{"compound": "trigonal V₂Sn₃SSe₉", "space_group": "P3m1, trigonal", "method": "r²SCAN+rVV10", "mean atomic volume [Å³/atom]": 23.8}
{"compound": "monoclinic AuAg₂Sn₄ intermetallic", "space_group": "C2/m, monoclinic", "method": "DFT-PBEsol", "mean atomic volume [Å³/atom]": 22.8}
{"compound": "RhCo6Pt", "space_group": "P4/mmm", "system": "-3% biaxial strain in the (100) plane", "method": "MACE-MPA-0 (machine-learned potential)", "mean atomic volume [Å³/atom]": 11.8}
{"compound": "trigonal CdZn₅Se₂Te₄", "space_group": "P3m1, trigonal", "method": "DFT-HSE06", "mean atomic volume [Å³/atom]": 28.0}
{"compound": "orthorhombic Si₄Ge₃Sn", "space_group": "Amm2, orthorhombic", "method": "GFN1-xTB (tight binding)", "mean atomic volume [Å³/atom]": 23.9}
{"compound": "triclinic C₂₂H₂₄S₂", "space_group": "P1̄, triclinic", "system": "pressurized to 0.5 GPa", "method": "rVV10", "mean atomic volume [Å³/atom]": 8.8, "measured": "C22H24S2 (P-1) at ambient pressure: volume = 9.79 Å³/atom (300 K, diffraction)"}
{"compound": "orthorhombic Pt₃Ni₃Cd₂ intermetallic", "space_group": "Pmmm, orthorhombic", "method": "r²SCAN+rVV10", "mean atomic volume [Å³/atom]": 14.3}
{"compound": "tetragonal K₂TeAt₆", "space_group": "I4/m, tetragonal", "method": "DFT-HSE06", "mean atomic volume [Å³/atom]": 46.6}
{"compound": "trigonal Ge₄Si₇C", "space_group": "P3m1, trigonal", "method": "DFT-PBEsol", "mean atomic volume [Å³/atom]": 19.4}
{"compound": "tetragonal AgMnAuAsTe₄", "space_group": "I4̄, tetragonal", "method": "PET-OMat-S (machine-learned potential)", "mean atomic volume [Å³/atom]": 31.9}
{"compound": "orthorhombic chromium cobalt boride (CrCo₂B₄)", "space_group": "Immm, orthorhombic", "method": "PET-OMat-S (machine-learned potential)", "mean atomic volume [Å³/atom]": 7.7}
{"compound": "tetragonal La₂Hf₂O₅Se₂", "space_group": "I4/mmm, tetragonal", "system": "biaxial ε∥ = -1.5%, (001) plane", "method": "DFT-PBEsol", "mean atomic volume [Å³/atom]": 17.8}